First-principles data

| compound | symmetry | system | theory | theoretical band-gap energy [eV] | measured |
|---|---|---|---|---|---|
| rhombohedral vanadium disulfide (VS$_{2}$) | R$\bar{3}$m | free-standing 2D crystal, layer count 1 | LDA | 0.00 | - |
| M'-type yttrium tantalate (010) | - | 10.8 Å thick layer | PBEsol | 4.09 | YTaO4 (P2/c): optical gap = 5.1 eV (at an unstated temperature, from absorption and luminescence, on a powder) |
| hexagonal HfAl (11$\bar{2}$0) | P$\bar{6}$m2 | 10.7 Å thick layer | r²SCAN+D3(BJ)-ATM | 0.00 | - |
| SbOBr | P4/nmm | sheet, 1 layer | HSE06 | 2.60 | - |
| hexagonal dihafnium sulfide (Hf$_{2}$S) | P6$_{3}$/mmc | (10$\bar{1}$0) facet, 11.7 Å thick layer | vdW-DF-cx | 0.00 | - |
| LiNbO3-type lithium tantalate | - | - | AM05 | 3.63 | band gap = 4.5 eV (UV absorption edge) |
| tetragonal AlBN$_{2}$ | P$\bar{4}$m2 | - | HSE06 | 4.40 | - |
| 2H-ScCuO$_{2}$ (11$\bar{2}$0) | P6$_{3}$/mmc | 6.5 Å thick layer | HSE06 | 3.47 | bulk ScCuO2 (phase not stated): optical gap = 3.3 eV |
| trigonal Sn$_{8}$Ge$_{4}$PbSi$_{3}$ | P3m1 | - | LDA | 0.00 | - |
| triclinic Ga$_{3}$PN$_{2}$ | P$\bar{1}$ | - | HSE06@PBE | 1.28 | - |
| orthorhombic ordered W$_{0.25}$Mo$_{0.75}$O$_{3}$ | Amm2 | free-standing 2D crystal, 2L | HSE06 | 0.77 | - |
| wurtzite zinc telluride (10$\bar{1}$0) | P6$_{3}$mc | 3.7 Å thick layer | PBE+D3(BJ) | 2.20 | ZnTe (P63mc): band gap = 2.3 eV (nanostructure, micro-photoluminescence of single nanowires at room temperature) |
| V2Cl | C222 | - | LDA | 0.00 | - |
| Hg4Zn6Te5SSe4 | Pm | - | PBEsol | 0.00 | - |
| AlB2-type molybdenum diboride (11$\bar{2}$0) | - | 10.6 Å thick layer | PBEsol | 0.00 | bulk MoB2 (hexagonal, P6/mmm): band gap = 0 eV (metallic, no gap) |
| rock salt hafnium mononitride (001) | - | 9.0 Å thick layer | LDA | 0.00 | bulk HfN (Fm-3m): band gap = 0 eV (a metal, no gap) |